Sr8AuP5 (I-4), substitutional selenium impurity at the phosphorus site (site 2 of 2), substituted fraction x = 1/10 by PBEsol -> calculated widest gap near the Fermi level 0.932 eV, calculated gap between filled and empty levels 0.000 eV
ZrSSe (P3m1), neutral antisite sulfur on the selenium sublattice (site 1 of 4), cell size N_atoms = 36 by evGW@r2SCAN -> calculated widest gap near the Fermi level 1.091 eV, calculated gap between filled and empty levels 1.091 eV [lab value: undoped ZrSSe (alloy, P-3m1): band gap 1.32 eV (optical absorption)]
SrCaMgPSb (Cmc21), neutral strontium-site vacancy, supercell size: 30 atoms, reference: pure elements by PET-OMat-S+D3(BJ) (machine-learned potential) -> defect formation energy 4.29 eV
MgHgI2(11-20) (R-3m), slab thickness = 12.3 Å by PBEsol -> surface energy 0.10 J/m²
FePdSb4(001) (P21/c), slab thickness = 12.8 Å by PBEsol -> density of states within about 0.2 eV of the Fermi level 0.549 states/eV per atom
lacunar spinel V4GeSe8(001), slab thickness = 15.1 Å by PBEsol -> mean distance to the nearest neighbour 2.407 Å, distance between the film's outermost nuclei 12.91 Å, shortest distance between two atoms 2.351 Å
Sr6SSe3Te2 (C2/m) by HSE06 -> volume 32.5 Å³ per atom
PbO2 (lead dioxide) (Pnma), (001) facet, slab thickness = 11.3 Å by AM05 -> electron affinity 7.20 eV
Hf2CN(101) (I41/amd), slab thickness = 8.1 Å by r2SCAN -> density of states within about 0.2 eV of the Fermi level 0.178 states/eV per atom
AgBiSTe(100) (P4/nmm), slab thickness = 9.4 Å by HSE06 -> ionization potential 5.61 eV
NbCoP (P-62m) by PET-OMat-S (machine-learned potential) -> lowest optical phonon at the zone centre (negative if imaginary) 142.2 cm⁻¹
Ga4NbVP2O16 (I-4) by HSE06 (remark: doubtful) -> mean electron mass 6.33 electron masses
GeAs2Te4 (R-3m), W substituting for Ge, 1 in 4 by HSE06 (remark: doubtful: the moment doesn't fit the electron count, so bands are partly filled on this k-mesh) -> calculated widest gap near the Fermi level 0.312 eV, calculated gap between filled and empty levels 0.000 eV, net spin moment of the cell 3 μB, largest spin moment on one atom 2.031 μB
K2HSBr(010) (P21/m), slab thickness = 14.4 Å by HSE06 -> ionization potential 5.56 eV
Ag4Zn2Al (Cmmm), neutral native silver interstitial, supercell size: 28 atoms, reference: pure elements by LDA (remark: doubtful: it includes the strain energy of another functional's geometry) -> defect formation energy -0.60 eV
B1 strontium oxide by r2SCAN -> lattice constant a 5.160 Å, density 5.010 g/cm³, mean distance to the nearest neighbour 2.580 Å, mean distance from Sr to its 6 nearest neighbours 2.580 Å [lab value: a = 5.16 Å (cubic), density 5.1 g/cm³ (cubic, 298 K)]
Nb2NiAl3(10-10) (P63/mmc), slab thickness = 13.3 Å by HSE06 (remark: doubtful: it includes the strain energy of another functional's geometry) -> surface energy 2.30 J/m²
IrPd3 (I4/mmm), neutral Pd vacancy (site 1 of 2), 32-atom cell by HSE06 -> density of states within about 0.4 eV of the Fermi level 0.946 states/eV per atom
TaPt6Al (P4/mmm), neutral antisite aluminum on the platinum sublattice (next to 8 Pt and 4 Ta), cell size N_atoms = 32 by r2SCAN -> density of states within about 0.4 eV of the Fermi level 0.439 states/eV per atom
Pd2SeTe3 (P21) by rVV10 -> energy of formation -0.24 eV per atom
ZrRuCoGa (F-43m), substitutional manganese impurity at the cobalt site, 12.5% Mn doping by PBEsol+DMFT -> largest lasting moment of a d shell in the paramagnet 2.724 μB, largest instantaneous moment of a d shell 3.065 μB
Li4Sr4As3P (Pm) by HSE06 -> calculated band gap 1.74 eV
TiTa2C2(110) (C2/c), slab thickness = 4.4 Å by HSE06 -> work function 3.21 eV
Zr2NbCN2 (P-3m1) by SOGGA -> density of states within about 0.2 eV of the Fermi level 0.315 states/eV per atom
Zr4NbPd3(110) (P4/mmm), slab thickness = 12.0 Å by HSEsol -> calculated band gap 0.00 eV
Mg2HgZnS4(100) (I-42m), slab thickness = 5.7 Å by HISS+SOC -> electron affinity 3.41 eV
Y2IrRh (P4/mmm), neutral iridium-site vacancy, supercell size: 32 atoms, reference: pure elements by r2SCAN+SOC -> defect formation energy 1.36 eV
Sr4Mg3 (Cmmm), Cd substituting for Mg, 1 in 12 by r2SCAN-L (remark: doubtful: it includes the strain energy of another functional's geometry) -> substitution energy -0.32 eV
BaSrPtZn (R3m), substitutional potassium impurity at the strontium site, substituted fraction x = 1/7 by HSE06 -> substitution energy 0.83 eV
Hf3Zr3C2N4 (P3m1) by HISS -> density of states within about 0.4 eV of the Fermi level 0.210 states/eV per atom
KNaCd2Sb2 (P-3m1), Cs substituting for K, 1 in 4 by HSE06 -> calculated widest gap near the Fermi level 0.539 eV, calculated gap between filled and empty levels 0.539 eV
Ru2Ni (Cmcm), (001) surface, 10.5 Å film by r2SCAN -> density of states within about 0.2 eV of the Fermi level 1.167 states/eV per atom